Computed values

At the r²SCAN level, CeOs$_{4}$B$_{4}$ [P4$_{2}$/n, No. 86] shows a B$_{0}$ of 272 GPa.
At the r²SCAN level, Y$_{3}$Mg$_{2}$RhIr$_{2}$Zn [Amm2, No. 38] shows a B$_{0}$ of 101 GPa.
According to r²SCAN, CuGa$_{2}$S$_{4}$ [P-42m, No. 111] has a B$_{0}$ of 56 GPa.
According to r²SCAN+U, CuCo3(PO4)4 [Pm] has a B$_{0}$ of 58 GPa.
According to r²SCAN+U, C-type VP$_{3}$O$_{9}$ [Cc, No. 9] has a B$_{0}$ of 56 GPa.
According to r²SCAN, Ba$_{5}$ZnGa$_{2}$ [I4/mcm, No. 140] has a B$_{0}$ of 18 GPa.
According to r²SCAN, Y$_{3}$Mg$_{3}$Zn$_{2}$Al [P-62m, No. 189] has a B$_{0}$ of 58 GPa.
At the r²SCAN level, Zr$_{3}$NiIrPdAl$_{3}$ [P-6, No. 174] shows a B$_{0}$ of 155 GPa.
At the r²SCAN+rVV10 level, BS [P-3m1, No. 164] shows a B$_{0}$ of 58 GPa. When BS (rhombohedral r-BS, R-3m) is measured, the bulk modulus is 42.2 GPa (powder, 300 K, synchrotron X-ray diffraction in diamond anvil cell).
According to r²SCAN+U, Ag(VO)$_{2}$(PO$_{4}$)$_{2}$ [P2$_{1}$/c, No. 14] has a B$_{0}$ of 83 GPa.
According to r²SCAN+U+rVV10, CsMo$_{3}$Br$_{3}$Cl$_{4}$ [P-31c, No. 163] has a B$_{0}$ of 15 GPa.
At the r²SCAN level, ZrAuGe$_{2}$ [I4/mmm, No. 139] shows a B$_{0}$ of 123 GPa.
According to r²SCAN+rVV10, C$_{16}$H$_{14}$CdN$_{4}$O$_{2}$Se$_{2}$ [P2$_{1}$/c, No. 14] has a B$_{0}$ of 12 GPa.
According to r²SCAN, RhPt$_{2}$Ge$_{3}$ [R-3c, No. 167] has a B$_{0}$ of 171 GPa.
According to r²SCAN, CrCoIr$_{2}$ [Cmcm, No. 63] has a B$_{0}$ of 234 GPa.
According to r²SCAN, EuAg$_{2}$Si$_{2}$ [I4/mmm, No. 139] has a B$_{0}$ of 85 GPa.
According to r²SCAN, Ta$_{9}$Nb$_{2}$ [C2/m, No. 12] has a B$_{0}$ of 197 GPa.
According to r²SCAN, MoFePt$_{4}$ [C2/m, No. 12] has a B$_{0}$ of 260 GPa.
At the r²SCAN level, Nd$_{3}$Ga$_{5}$O$_{12}$ garnet shows a B$_{0}$ of 170 GPa. In experiments on Nd3Ga5O12 (Ia-3d), the bulk modulus is 166.97 GPa (garnet, cubic, 293 K, adiabatic, from single-crystal elastic constants, ultrasonic pulse).
At the r²SCAN+rVV10 level, AlVTe2O8 [P21/c] shows a B$_{0}$ of 55 GPa.
At the r²SCAN level, Ta$_{3}$Te$_{4}$ [C2/m, No. 12] shows a B$_{0}$ of 75 GPa.
At the r²SCAN level, titanite (CaTiSiO$_{5}$) [C2/c, No. 15] shows a B$_{0}$ of 136 GPa. In experiments on CaTiSiO5 (C2/c), the bulk modulus is 131.4 GPa (titanite A2/a, isothermal, high-pressure A2/a phase, fit to data above 3.6 GPa, K' fixed at 4, high-pressure X-ray diffraction).
At the r²SCAN level, Y$_{4}$PtAg$_{3}$ [P4/mmm, No. 123] shows a B$_{0}$ of 82 GPa.
At the r²SCAN level, Ba$_{9}$Sr$_{4}$Ca$_{2}$ [P-3m1, No. 164] shows a B$_{0}$ of 10 GPa.
According to r²SCAN, Gd$_{3}$RuO$_{7}$ [Cmcm, No. 63] has a B$_{0}$ of 148 GPa.
At the r²SCAN level, La3Cu2Sn4 [C2/m] shows a B$_{0}$ of 67 GPa.
At the r²SCAN level, Ta4VGe3 [I4/mcm] shows a B$_{0}$ of 202 GPa.
At the r²SCAN level, La$_{2}$Fe$_{3}$CoSi$_{4}$ [P-4m2, No. 115] shows a B$_{0}$ of 100 GPa.
According to r²SCAN, brenkite (Ca$_{2}$(CO$_{3}$)F$_{2}$) has a B$_{0}$ of 81 GPa.
According to r²SCAN, LaAuSi2 [Cmcm] has a B$_{0}$ of 102 GPa.
At the r²SCAN level, V$_{2}$RhPt$_{9}$ [P4/mmm, No. 123] shows a B$_{0}$ of 253 GPa.
At the r²SCAN level, SrNiAs2 [Cmcm] shows a B$_{0}$ of 79 GPa.